Computed values

## trigonal PdNi (P3m1)
GGA-PBEsol results
longitudinal speed of sound in a polycrystal: 5.360 km/s
transverse speed of sound in a polycrystal: 2.645 km/s
elastic Debye temperature: 378.7 K

## orthorhombic FeTi2O5 (Cmcm)
HSE results
volume: 11 Å³/atom
observed: volume = 11.62 Å³/atom (diffraction)

## monoclinic BiSb3O2S4 (Cm)
r²SCAN results
calculated band gap: 1.6 eV

## Mg5Pt3 (I4/mcm), (101) surface, 4.7 Å film
r²SCAN results
remark: doubtful
density of states within about 0.2 eV of the Fermi level: 0.370 states/eV per atom

## trigonal In2Ga4P3Sb3 (P3m1), neutral Vac(P) defect (next to 1 Ga and 3 In), 48-atom cell, chemical potentials of the pure elements
r2SCAN+rVV10 results
formation energy: 2.7 eV

## H-phase Ti2AlC, W(Ti) defect, 1 in every 16 substituted
MACE-MPA-0 (machine-learned potential) results
substitution energy: 0.9 eV

## tetragonal SrMgLaIn(110) slab (P4mm), 5.6 Å thick layer
MVS results
work function: 2.8 eV

## HfZr2Co3 (P-3m1), (10-10) surface, 3.8 Å film
GGA-PBEsol results
surface energy: 2.1 J/m2

## hexagonal Hf3Pd2CuZn3 (P-62m)
DFT-LDA results
density of states within about 0.4 eV of the Fermi level: 0.618 states/eV per atom

## monoclinic Pd8Si2P(110) slab (C2/m), 11.6 Å thick layer
HSE results
calculated band gap: 0.0 eV

## MgMn6Sn6 (P6/mmm), Si substituting for Sn (site 1 of 3), 16.7% Si
AM05 results
remark: doubtful
net spin moment of the cell: 12.55 μB

## AuAsTe (C2/m), (001) surface, 19.7 Å film
r2SCAN+D3(BJ) results
work function: 4.5 eV

## HfVO4 (P2/c), (010) surface, 5.1 Å film
PBEsol+DMFT results
largest lasting moment of a d shell in the paramagnet: 0.976 μB
largest instantaneous moment of a d shell: 1.553 μB

## MnGa2S2Se2 (P1)
HSE results
calculated widest gap near the Fermi level: 2.799 eV
calculated gap between filled and empty levels: 2.799 eV
largest spin moment on one atom: 4.489 μB

## ScPd2Sn, (10-10) film, about 12 Å thick (on the ordered crystal's own axes), with Pt for the outermost Pd
HSE results
calculated band gap: 0.0 eV

## cubic MgYNiCu(110) slab (F-43m), 6.9 Å thick layer
GGA-PBEsol results
surface energy: 1.2 J/m2

## hexagonal Tl3PO4 (P63), Ge(P) defect, 1 in every 4 substituted
HSE results
remark: doubtful: it includes the strain energy of another functional's geometry
substitution energy: 5.4 eV

## trigonal Rb2LiAlF6(11-20) slab (P-3m1), 5.9 Å thick layer
r²SCAN results
electron affinity: 0.9 eV

## Ta5Ru (Cmmm)
r²SCAN results
formation energy: -0.2 eV/atom

## tetragonal Rh2In2Sn (P4/mbm)
r2SCAN+SOC results
remark: doubtful: it includes the strain energy of another functional's geometry
formation energy: -0.4 eV/atom

## hexagonal ZnS, Ag(Zn) defect, 1 in every 18 substituted
r²SCAN results
lattice constant a: 3.812 Å
lattice constant c: 6.278 Å
mean distance from the doped site to its 4 nearest neighbours: 2.477 Å
change in volume per atom: 0.849 %

## orthorhombic CsAuS (Cmcm), P(S) defect, 1 in every 8 substituted
HSEsol results
calculated widest gap near the Fermi level: 1.308 eV
calculated gap between filled and empty levels: 1.308 eV
net spin moment of the cell: 1 μB
largest spin moment on one atom: 0.289 μB

## monoclinic Cd5Zn5S8Se2 (Cm), neutral Vac(Zn) defect (site 5 of 5), 40-atom cell, chemical potentials of the pure elements
PET-OMat-S (machine-learned potential) results
formation energy: 3.6 eV

## ScZrS (P4/nmm), (100) surface, 7.2 Å film
HSE results
calculated band gap: 0.0 eV